Q: What does GW (G0W0@r²SCAN) give for C7H8N4S in No. 4?
A: The computed smallest direct gap is 5.145 eV.

Task: estimate the LAK result for ZrCd3 in No. 221.
Answer: volume per atom 22.8 A^3/atom
Experiment gives ZrCd3 (P4/mmm) a volume of 20.99 Å³/atom (diffraction).

Task: estimate the PBEsol+DMFT result for Tl2CaMn2Te4 in No. 12.
Answer: maximum long-time d-shell magnetic moment in the paramagnetic phase 4.759 Bohr magnetons and largest instantaneous d-shell magnetic moment 4.785 Bohr magnetons

Q: What does SevenNet-0 (machine-learned potential) give for SrZrBiSbO8 in No. 8?
A: The enthalpy of formation is -1.97 eV atom⁻¹.

Task: estimate the MACE-MPA-0+D3(BJ) (machine-learned potential) result for C4H4FN3O in No. 14 (at 2 GPa) (remark: doubtful: it relaxed to a cell whose proportions differ from the given one's by over 8%).
Answer: volume per atom 9.1 A^3/atom
Measurements on C4H4FN3O (P21/c) at ambient pressure find a volume of 9.46 Å³/atom (150 K, diffraction).

Q: What does r2SCAN meta-GGA give for BaSr3O3 in No. 44 (+1% biaxial strain in the (001) plane)?
A: The harmonic average of the effective mass of holes over crystal directions is 0.588 m₀, the strain energy is 0.461 meV per atom and the average in-plane stress (tensile positive) is 0.291 GPa.

Q: What does PET-MAD-S 1.6 (machine-learned potential) give for Sn4N2TeSe in P-6m2 (remark: without LO-TO splitting)?
A: The highest Γ-point phonon frequency is 237 cm⁻¹.

Task: estimate the TM result for LaAuGa2Al4 in P4/mmm.
Answer: volume per atom 19.0 A^3/atom

Task: estimate the r2SCAN meta-GGA result for NbMn2Ga in Fm-3m (spins ferromagnetic).
Answer: density of states within about 0.4 eV of the Fermi energy 0.557 states/eV per atom, spin polarisation of the electronic states near the Fermi level -3.48 % and max. atomic spin moment ms 3.471 Bohr magnetons

Q: What does HSE06+D3 give for H8TiAs2F6 in No. 164 (remark: doubtful)?
A: The harmonic average of the effective mass of holes over crystal directions is 1.639 m₀.

Q: What does rVV10 give for C32H16O6 in No. 14 (at 3 GPa) (remark: doubtful: the cell isn't fully relaxed)?
A: The lowest optical phonon frequency at Γ (imaginary shown as negative) is 25.25 cm⁻¹.

Task: estimate the DFT (PBEsol) result for La3Cr2N6 in No. 139 (no spin).
Answer: density of states within about 0.4 eV of the Fermi energy 0.626 states/eV per atom and energy relative to the FM-initialized state -1.08 meV per Cr atom

Q: What does r2SCAN meta-GGA give for MgHgBe2Te4 in No. 160?
A: The volume per atom is 28.3 A^3/atom.

Q: What does HSE06+D3(BJ) give for C3H20N4O10 in No. 42 (at 1 GPa)?
A: The computed E_gap is 6.75 eV.

Q: What does vdW-DF3-opt1 give for Ru9Ni in No. 187 (-3.6% biaxial strain in the (0001) plane) (remark: doubtful: the k-mesh, or the interpolation on it, may be too coarse)?
A: The density of states within about 0.2 eV of the Fermi energy is 0.880 states/eV per atom.

Task: estimate the PET-MAD-S 1.6 (machine-learned potential) result for Ga5AlN3As3 in P3m1 (-1.2% biaxial strain in the (0001) plane).
Answer: strain energy 2.935 meV per atom and average in-plane stress (tensile positive) -2.421 GPa

Task: estimate the vdW-DF-C09 result for Sn3S2Te4 in No. 156 (+4.5% uniaxial strain along [11-20]).
Answer: density of states within about 0.2 eV of the Fermi energy 0.501 states/eV per atom

Q: What does PBE0 give for tetragonal CHN (at 1 GPa)?
A: The computed E_gap is 9.11 eV.

Q: What does DFT (PBEsol) give for BiAsTe in No. 62 (remark: doubtful: the gap is so narrow that the bands may be crossed or inverted)?
A: The computed smallest direct gap is 0.199 eV.

Q: What does DFT (PBEsol) give for Hg4ZnSeTe4 in No. 160 (-0.5% uniaxial strain along [0001])?
A: The volume per atom is 32.1 A^3/atom.

Q: What does DFT (PBEsol) give for Mo2Al3 in No. 139 (on the lattice of Fe2Al3)?
A: The elastic stiffness constant C11 is 281.7 GPa, the elastic stiffness constant C12 is 458.1 GPa, the elastic stiffness constant C13 is 342.9 GPa, the elastic stiffness constant C33 is 366.2 GPa and the elastic stiffness constant C44 is 241.6 GPa.

Task: estimate the HSEsol result for BaMoW2Se3 in No. 11.
Answer: computed E_gap 0.00 eV

Q: What does PET-OMAD-S (machine-learned potential) give for Hf3Ga3Al2 in No. 47?
A: The incompressibility is 105 GPa.

Q: What does rVV10 give for C28H30O2S2 in P-1 (at 4 GPa) (remark: doubtful: the cell isn't fully relaxed)?
A: The lowest optical phonon frequency at Γ (imaginary shown as negative) is 50.86 cm⁻¹.

Task: estimate the r2SCAN meta-GGA result for Fe5Co2Ni in No. 123 (remark: doubtful: it includes the strain energy of another functional's geometry).
Answer: relative energy E_rel (reference: I4/mmm ordering) -1.553 meV per atom

Task: estimate the r2SCAN meta-GGA result for CaAsF in No. 63.
Answer: volume per atom 18.2 A^3/atom

Task: estimate the PET-OMAD-S (machine-learned potential) result for MgHgTe2 in No. 31 (-0.75% uniaxial strain along [010]).
Answer: volume per atom 33.9 A^3/atom

Q: What does DFT-LDA give for Hf3NbC2Si2 in P3m1 (+4.5% uniaxial strain along [1-100])?
A: The density of states within about 0.2 eV of the Fermi energy is 0.418 states/eV per atom.

Task: estimate the TASK result for C2H6N10O2 in P-1 (+1% biaxial strain in the (001) plane) (remark: doubtful).
Answer: me* 4.81 m₀

Q: What does r2SCAN meta-GGA give for SrCaFeSnO6 in F-43m?
A: The lattice parameter a is 7.863 angstrom, the calculated density is 5.442 g cm⁻³ and the avg. NN distance rNN is 2.094 angstrom.

Q: What does mBJ give for YBiO4 in I41/amd (on the lattice of YVO4)?
A: The me* is 0.37 m₀.

Task: estimate the r2SCAN meta-GGA result for copper zinc silicon selenide (Cu2ZnSiSe4) in No. 31 (at 2 GPa).
Answer: computed smallest direct gap 1.046 eV
When Cu2ZnSiSe4 (wurtz-stannite, Pmn21) at ambient pressure is measured, the smallest direct gap is 2.35 eV (300 K).